First-principles data

RuWMo₂ in Fm3̄m, cubic, in the unit cell of NbWMo₂ by PBEsol -> near-Fermi-level density of states (DOS, window half-width ≈ 0.2 eV) 1.323 states/eV per atom, Fermi velocity averaged over the Fermi surface 3.483 10⁵ m/s, intraband plasma frequency ω_p (isotropic average) 6.883 eV, directionally averaged resistivity–mean free path product 5.241 10⁻¹⁶ Ω m²
CaCuP in P6₃/mmc, hexagonal by r2SCAN (remark: doubtful) -> near-Fermi-level density of states (DOS, window half-width ≈ 0.2 eV) 0.055 states/eV per atom
AuCu3-type YIn₃ in Pm3̄m, cubic, biaxial ε_∥ = -1.5%, (001) plane by WC -> near-Fermi-level density of states (DOS, window half-width ≈ 0.2 eV) 0.446 states/eV per atom
fluorite-type scandium dihydride in Fm3̄m, cubic by WC -> near-Fermi-level density of states (DOS, window half-width ≈ 0.2 eV) 0.235 states/eV per atom, Fermi velocity averaged over the Fermi surface 5.618 10⁵ m/s
MgCu2-type SrAl2 in Fd-3m by PW91+SOC -> near-Fermi-level density of states (DOS, window half-width ≈ 0.2 eV) 0.510 states/eV per atom
HfIr₃ in Pm3̄m, cubic by PBE -> near-Fermi-level density of states (DOS, window half-width ≈ 0.2 eV) 0.711 states/eV per atom, Fermi velocity averaged over the Fermi surface 4.844 10⁵ m/s
rock-salt zirconium nitride by LDA -> near-Fermi-level density of states (DOS, window half-width ≈ 0.2 eV) 0.321 states/eV per atom, Fermi velocity averaged over the Fermi surface 10.51 10⁵ m/s, intraband plasma frequency ω_p (isotropic average) 9.023 eV, directionally averaged resistivity–mean free path product 6.475 10⁻¹⁶ Ω m²; vs experiment: ZrN (Fm-3m): plasma energy = 7.35 eV (film, 295 K, Drude-Lorentz fit to published optical spectra)
TiAgIr₂ in P4/mmm, tetragonal, in the unit cell of TiAgAl₂ by revPBE -> near-Fermi-level density of states (DOS, window half-width ≈ 0.2 eV) 0.862 states/eV per atom, Fermi velocity averaged over the Fermi surface 2.863 10⁵ m/s
Ge2SiC in P-4m2, -1% uniaxial strain along [001] by r2SCAN -> near-Fermi-level density of states (DOS, window half-width ≈ 0.2 eV) 0.040 states/eV per atom, strain energy E_s 0.998 meV per atom, uniaxial stress (tension positive) -1.852 GPa
cubic Laves phase NaAu₂ by revPBE+D3(BJ) -> near-Fermi-level density of states (DOS, window half-width ≈ 0.2 eV) 0.226 states/eV per atom
rock-salt tin antimonide in Fm3̄m, cubic by PBE -> near-Fermi-level density of states (DOS, window half-width ≈ 0.2 eV) 0.472 states/eV per atom, Fermi velocity averaged over the Fermi surface 13.07 10⁵ m/s, Hill shear modulus 25.61 GPa, polycrystalline Young's modulus (Hill) 66.00 GPa, c11 122.2 GPa, c12 16.94 GPa
rock-salt scandium arsenide, biaxial ε_∥ = +1.2%, (001) plane by PBEsol -> near-Fermi-level density of states (DOS, window half-width ≈ 0.2 eV) 0.138 states/eV per atom, intraband plasma frequency ω_p (isotropic average) 3.026 eV, unscreened plasma energy in the basal plane 2.995 eV, c-axis unscreened plasma energy 3.086 eV, directionally averaged resistivity–mean free path product 39.34 10⁻¹⁶ Ω m², basal-plane ρλ 39.99 10⁻¹⁶ Ω m²
gamma-titanium aluminide, under an applied pressure of 5 GPa by LDA -> near-Fermi-level density of states (DOS, window half-width ≈ 0.2 eV) 0.851 states/eV per atom, Fermi velocity averaged over the Fermi surface 3.907 10⁵ m/s
α-zirconium in P6₃/mmc, hexagonal by r2SCAN -> near-Fermi-level density of states (DOS, window half-width ≈ 0.2 eV) 0.845 states/eV per atom, intraband plasma frequency ω_p (isotropic average) 4.045 eV, unscreened plasma energy in the basal plane 3.918 eV, c-axis unscreened plasma energy 4.287 eV, directionally averaged resistivity–mean free path product 14.67 10⁻¹⁶ Ω m², basal-plane ρλ 16.74 10⁻¹⁶ Ω m²
alpha-MoB2 in P6/mmm, at 4 GPa by PBEsol -> near-Fermi-level density of states (DOS, window half-width ≈ 0.2 eV) 0.476 states/eV per atom, Fermi velocity averaged over the Fermi surface 6.670 10⁵ m/s, intraband plasma frequency ω_p (isotropic average) 8.435 eV, unscreened plasma energy in the basal plane 8.056 eV, c-axis unscreened plasma energy 9.146 eV, directionally averaged resistivity–mean free path product 5.110 10⁻¹⁶ Ω m²
titanium hydride in P4₂/mnm, tetragonal by rev-vdW-DF2 -> near-Fermi-level density of states (DOS, window half-width ≈ 0.2 eV) 0.341 states/eV per atom, E − E_fluorite 219.8 meV per atom
β-brass (CuZn), under an applied pressure of 12 GPa by r2SCAN (remark: doubtful) -> near-Fermi-level density of states (DOS, window half-width ≈ 0.2 eV) 0.226 states/eV per atom
PdTi in P4/mmm, tetragonal by PBEsol -> near-Fermi-level density of states (DOS, window half-width ≈ 0.2 eV) 1.162 states/eV per atom, Fermi velocity averaged over the Fermi surface 3.923 10⁵ m/s, Hill shear modulus 66.40 GPa, polycrystalline Young's modulus (Hill) 177.0 GPa, c11 270.2 GPa, c12 106.4 GPa
rock-salt TaC in Fm-3m, at 16 GPa by PBE -> near-Fermi-level density of states (DOS, window half-width ≈ 0.2 eV) 0.298 states/eV per atom, Fermi velocity averaged over the Fermi surface 9.960 10⁵ m/s, intraband plasma frequency ω_p (isotropic average) 8.545 eV, directionally averaged resistivity–mean free path product 6.764 10⁻¹⁶ Ω m²; vs experiment: TaC (Fm-3m) at ambient pressure: plasma energy = 7.9 eV (fit to optical phase data)
fluorite-type PtGa2 in Fm-3m by r2SCAN -> near-Fermi-level density of states (DOS, window half-width ≈ 0.2 eV) 0.352 states/eV per atom, Fermi velocity averaged over the Fermi surface 11.40 10⁵ m/s
NbCu₂Al in Fm3̄m, cubic by LDA -> near-Fermi-level density of states (DOS, window half-width ≈ 0.2 eV) 0.710 states/eV per atom, Fermi velocity averaged over the Fermi surface 3.038 10⁵ m/s, Hill shear modulus 44.19 GPa, polycrystalline Young's modulus (Hill) 122.5 GPa, c11 204.4 GPa, c12 165.8 GPa
hexagonal rhenium diboride in P6₃/mmc, hexagonal by PBEsol -> near-Fermi-level density of states (DOS, window half-width ≈ 0.2 eV) 0.211 states/eV per atom, intraband plasma frequency ω_p (isotropic average) 6.138 eV, unscreened plasma energy in the basal plane 4.569 eV, c-axis unscreened plasma energy 8.441 eV, directionally averaged resistivity–mean free path product 10.79 10⁻¹⁶ Ω m², basal-plane ρλ 17.20 10⁻¹⁶ Ω m²
OsO2 in P42/mnm, at 5 GPa by LDA -> near-Fermi-level density of states (DOS, window half-width ≈ 0.2 eV) 0.450 states/eV per atom
AlB2-type HfB2 in P6/mmm by PBE -> near-Fermi-level density of states (DOS, window half-width ≈ 0.2 eV) 0.094 states/eV per atom, Hill shear modulus 245.5 GPa, polycrystalline Young's modulus (Hill) 556.7 GPa, c11 604.1 GPa, c12 62.77 GPa, c13 124.7 GPa; vs experiment: shear modulus = 223 GPa (ceramic), Young's modulus = 500 GPa (298 K)
TiTaCu₂ in Fm3̄m, cubic by r2SCAN -> near-Fermi-level density of states (DOS, window half-width ≈ 0.2 eV) 1.120 states/eV per atom, Fermi velocity averaged over the Fermi surface 2.128 10⁵ m/s, intraband plasma frequency ω_p (isotropic average) 3.641 eV, directionally averaged resistivity–mean free path product 10.64 10⁻¹⁶ Ω m²
NiCuAl₂ in P4/mmm, tetragonal, in the unit cell of RuCuAl₂ by PBE -> near-Fermi-level density of states (DOS, window half-width ≈ 0.2 eV) 0.281 states/eV per atom, Fermi velocity averaged over the Fermi surface 8.235 10⁵ m/s
AlB2-type magnesium diboride, +1.6% strain applied along the [0001] axis by LDA -> near-Fermi-level density of states (DOS, window half-width ≈ 0.2 eV) 0.235 states/eV per atom, Fermi velocity averaged over the Fermi surface 8.308 10⁵ m/s
KSnP in P63/mmc by PBEsol -> near-Fermi-level density of states (DOS, window half-width ≈ 0.2 eV) 0.544 states/eV per atom
3R-calcium disilicide in R3̄m, rhombohedral by r2SCAN -> near-Fermi-level density of states (DOS, window half-width ≈ 0.2 eV) 0.189 states/eV per atom, Fermi velocity averaged over the Fermi surface 4.024 10⁵ m/s, intraband plasma frequency ω_p (isotropic average) 2.070 eV, unscreened plasma energy in the basal plane 1.821 eV, c-axis unscreened plasma energy 2.495 eV, directionally averaged resistivity–mean free path product 49.75 10⁻¹⁶ Ω m²
α-Sn in Fd-3m, +3% biaxial strain in the (001) plane by PBEsol -> near-Fermi-level density of states (DOS, window half-width ≈ 0.2 eV) 0.098 states/eV per atom, strain energy E_s 10.68 meV per atom, mean biaxial stress (tension positive) 1.602 GPa
CuAl₃ in I4/mmm, tetragonal by vdW-DF-cx -> near-Fermi-level density of states (DOS, window half-width ≈ 0.2 eV) 0.335 states/eV per atom, Fermi velocity averaged over the Fermi surface 12.79 10⁵ m/s
TiNbC2 in R-3m by MS2 -> near-Fermi-level density of states (DOS, window half-width ≈ 0.2 eV) 0.307 states/eV per atom, Fermi velocity averaged over the Fermi surface 6.438 10⁵ m/s